First-principles data

r2SCAN meta-GGA gives SrMnN2 (space group P2_1/c) an atomic volume of 14 Å³/atom. r²SCAN+rVV10 predicts that Mg5SeS4 (space group R-3m) has an atomic volume of 18 Å³/atom. r²SCAN+rVV10 predicts that Ag3VS4 (space group P-43m) has an atomic volume of 26 Å³/atom. HSEsol predicts that NaAg15Al16Te8Se24 (space group P1) has an atomic volume of 25 Å³/atom. r²SCAN+rVV10 gives GaAlP2S8 (space group P222) an atomic volume of 25 Å³/atom. r²SCAN+rVV10 predicts that Ca2PI (space group R-3m) has an atomic volume of 29 Å³/atom. As measured, Ca2PI (R-3m) has a volume of 29.75 Å³/atom (diffraction). r2SCAN meta-GGA predicts that Mg32Nb15VO72 (space group P3) has an atomic volume of 11 Å³/atom. HSE06 hybrid DFT gives Na2ZnGeO4 (space group Pc) an atomic volume of 13 Å³/atom. When Na2ZnGeO4 (Pc) is measured, the volume is 13.26 Å³/atom (diffraction).